DFT results

Q: What does DFT-PBE give for the (100) surface of HfO2 (space group P42/nmc) (10.8 Å film)?
A: The theoretical lowest direct band-gap energy E_dir is 3.756 eV.
When bulk HfO2 (phase not stated) is measured, the smallest direct gap is 5.9 eV.

Task: estimate the GLLB-SC result for the (11-20) surface of ZnSiN2 (space group R3m) (6.1 Å film).
Answer: theoretical lowest direct band-gap energy E_dir 3.213 eV

Task: estimate the optB86b-vdW result for GaAlN2 (gallium aluminum nitride) (space group R3m).
Answer: theoretical lowest direct band-gap energy E_dir 2.753 eV

Q: What does HSEsol give for YAlN2 (yttrium aluminum nitride) (space group P3m1)?
A: The theoretical lowest direct band-gap energy E_dir is 3.581 eV.

Task: estimate the PW91 result for a sheet of ZrSeTe (space group R3m) (3 layers).
Answer: theoretical lowest direct band-gap energy E_dir 0.539 eV

Task: estimate the HSE06@PBE result for a 2D sheet of PbBrI (space group P3m1) (2 layers).
Answer: theoretical lowest direct band-gap energy E_dir 3.313 eV

Q: What does HSE06@PBE give for bismuth(III) phosphate (BiPO4) (space group Cmcm)?
A: The theoretical lowest direct band-gap energy E_dir is 5.451 eV.

Task: estimate the DFT-HSE06 result for a (110) slab of lead(II) chloride (PbCl2) (space group Fm-3m) (12.2 Å film).
Answer: theoretical lowest direct band-gap energy E_dir 4.374 eV
Experiment gives bulk PbCl2 (orthorhombic, Pnma) a band gap of 4.86 eV (5 K, from n=1 and n=2 excitons, assumed hydrogenic, exciton series).

Q: What does HSE06@PBE give for MgHf2O5 (magnesium hafnium oxide) (space group Cmcm)?
A: The theoretical lowest direct band-gap energy E_dir is 6.441 eV.

Q: What does HSEsol give for the (001) surface of Hf3TiO8 (space group Immm) (10.0 Å film)?
A: The theoretical lowest direct band-gap energy E_dir is 3.262 eV.

Task: estimate the DFT-PBE result for a (101) slab of bismuth oxyselenide (Bi2O2Se) (space group I4/mmm) (11.1 Å film).
Answer: theoretical lowest direct band-gap energy E_dir 1.464 eV

Q: What does LAK give for CuPt-ordered InGaP2 (space group R3m)?
A: The theoretical lowest direct band-gap energy E_dir is 1.599 eV.
Measurements on it find a band gap of 1.85 eV (CuPt-ordered, 298 K, ordered alloy, smallest gap observed).

Task: estimate the DFT (LDA) result for a 2D sheet of O1-nickel dioxide (4 layers).
Answer: theoretical lowest direct band-gap energy E_dir 1.049 eV

Q: What does PBE0@PBE give for the (010) surface of Ga5P2As2Sb (space group Cm) (8.0 Å film)?
A: The theoretical lowest direct band-gap energy E_dir is 2.538 eV.

Q: What does PW91 give for the (010) surface of Li2SbNbO6 (space group Amm2) (6.6 Å film)?
A: The theoretical lowest direct band-gap energy E_dir is 2.185 eV.

Task: estimate the PBE+D3(BJ) result for a 2D sheet of 3R-molybdenum diselenide (space group R3m) (3 layers).
Answer: theoretical lowest direct band-gap energy E_dir 1.411 eV
Measurements on bulk MoSe2 (2H, P63/mmc) find a smallest direct gap of 1.6 eV.

Task: estimate the DFT-HSE06 result for the (111) surface of Cu2O (space group Pn-3m) (12.2 Å film).
Answer: theoretical lowest direct band-gap energy E_dir 1.812 eV
Experimentally, bulk Cu2O (Pn-3m) has a band gap of 2.17 eV.

Task: estimate the revPBE result for MgScAlO4 (space group R3m).
Answer: theoretical lowest direct band-gap energy E_dir 4.366 eV

Task: estimate the HSE06@PBE result for the gamma-tin(II) fluoride (001) surface (6.2 Å film).
Answer: theoretical lowest direct band-gap energy E_dir 4.215 eV

Task: estimate the PW91 result for InGaN2 (indium gallium nitride) (space group Pmc2_1).
Answer: theoretical lowest direct band-gap energy E_dir 0.595 eV
Measurements on In0.5Ga0.5N (alloy, wurtzite, P63mc) find a band gap of 1.75 eV (film, 295 K, optical absorption).

Task: estimate the HSEsol result for a 2D sheet of SbAsP2 (space group P1) (1 layer).
Answer: theoretical lowest direct band-gap energy E_dir 1.024 eV

Q: What does vdW-DF-cx give for a 2D sheet of Hf3S4Se2 (space group Cm) (2 layers)?
A: The theoretical lowest direct band-gap energy E_dir is 0.866 eV.

Task: estimate the HSE06@PBE result for a 2D sheet of In5GaSe6 (indium gallium selenide) (space group Cm) (2 layers).
Answer: theoretical lowest direct band-gap energy E_dir 1.751 eV

Task: estimate the DFT-PBEsol result for a (11-20) slab of magnesium germanium nitride (MgGeN2) (space group R3m) (6.4 Å film).
Answer: theoretical lowest direct band-gap energy E_dir 1.001 eV
As measured, MgGeN2 (Pna21) has a band gap of 4.28 eV (film, optical transmittance).